## In4SSeTe2 (P3m1), P3m1 order with 0% unlike pairs
PBE+D3(BJ) results
cell length a: 4.148 angstrom
c: 16.88 angstrom
crystallographic density Dx: 5.449 g/cc
average distance from each atom to its closest neighbor: 2.726 angstrom

## CO6Si2 (C2)
LAK results
electron band mass: 0.50 m₀

## Ba3O9Ta2Zn (P-3m1)
r2SCAN meta-GGA results
calculated Eg: 3.94 eV

## Cd8NiTb2 (P4/mmm)
DFT (PBE) results
V/N: 23.2 Å³ per atom

## BrI2PbRb (P4/mmm), at 1 GPa
PET-OMat-S (machine-learned potential) results
V/N: 46.2 Å³ per atom

## Pb2TiNbO6 (P4/mmm)
LAK results
remark: doubtful
magnetic moment: 0.09 μB/atom

## Fe2OSe (R-3m)
DFT (PBEsol) results
remark: not the ground state
V/N: 12.3 Å³ per atom

## cubic double perovskite GaO6Sr2Ta, +2% biaxial strain in the (110) plane
DFT (PBEsol) results
V/N: 12.6 Å³ per atom
experiment: unstrained GaO6Sr2Ta (I4/m): volume = 12.27 Å³/atom (298 K, diffraction)

## Ge2Pt (Pnnm)
DFT (PBEsol) results
density of states N(E) averaged over approximately EF ± 0.2 eV: 0.365 states/eV per atom
arithmetic mean of the Voigt and Reuss shear moduli: 57.39 GPa
Hill Young's modulus EH: 150.5 GPa
Poisson's ratio (Voigt–Reuss–Hill average): 0.311
isotropic aggregate VP: 4.402 km/s
polycrystalline transverse sound velocity: 2.306 km/s

## BaMgO7Te2 (Ama2), +3% uniaxial strain along [100]
r2SCAN meta-GGA results
cell length a: 5.740 angstrom
lattice parameter b: 15.02 angstrom
c: 7.276 angstrom
crystallographic density Dx: 5.598 g/cc
average distance from each atom to its closest neighbor: 1.997 angstrom
shortest bond length from O to its first coordination sphere: 1.859 angstrom
experiment: BaMgO7Te2 (Ama2): a = 5.558, b = 15.215, c = 7.307 Å (296 K, diffraction, on the paper's own axes)

## Ba2FeO6V (P4/mmm)
DFT-LDA results
enthalpy of formation: -2.96 eV per atom

## spinel N4Zr3
PET-OMat-S (machine-learned potential) results
arithmetic mean of the Voigt and Reuss shear moduli: 79.57 GPa
Hill Young's modulus EH: 210.0 GPa
elastic stiffness c11: 270.0 GPa
elastic stiffness c12: 156.1 GPa
elastic stiffness c44: 99.54 GPa
Poisson's ratio (Voigt–Reuss–Hill average): 0.320
experiment: N4Zr3 (Pnma): Young's modulus = 171.5 GPa (film, mean of five paired hardness and modulus readings)

## BiCu6In (Pmm2)
SCAN results
density of states N(E) averaged over approximately EF ± 0.2 eV: 0.284 states/eV per atom

## Li2SrHfGe2 (P-62m), -3.6% uniaxial strain along [11-20]
PET-MAD-S 1.6+D3(BJ) (machine-learned potential) results
V/N: 19.4 Å³ per atom

## ZrGeSi2O8 (P3m1)
HSE06 hybrid DFT results
calculated smallest direct gap: 5.852 eV

## rock-salt CTi
DFT (PBEsol) results
enthalpy of formation: -0.92 eV per atom
experiment: formation enthalpy = -185 kJ/mol, or -0.959 eV/atom (NaCl type, 298 K)

## Pd4Au3Ag2In3 (P-3m1), at 6 GPa
PET-OMat-S (machine-learned potential) results
V/N: 17.0 Å³ per atom

## AgBrClNa (R3m)
DFT (PBEsol) results
V/N: 22.7 Å³ per atom

## CuKMnS2 (I-4m2)
SCAN results
maximum local spin moment: 4.222 μB

## ordered Si0.5Ge0.5 (P63/mmc)
DFT-LDA results
bulk elastic modulus: 86 GPa

## BiS3Sb (Immm), at 4 GPa
r2SCAN+D3(BJ) results
density of states N(E) averaged over approximately EF ± 0.2 eV: 0.281 states/eV per atom

## HgSb3 (Pm-3m)
DFT-LDA results
remark: doubtful
Fermi-surface average of vF: 6.604 10⁵ m/s

## HfPI (P3m1)
DFT-LDA results
enthalpy of formation: -0.96 eV per atom

## BaZrS3 (P63/mmc)
HSE03 results
calculated smallest direct gap: 0.264 eV
experiment: BaZrS3 (distorted perovskite, Pnma): band gap = 1.81 eV (ceramic, 300 K, photoluminescence)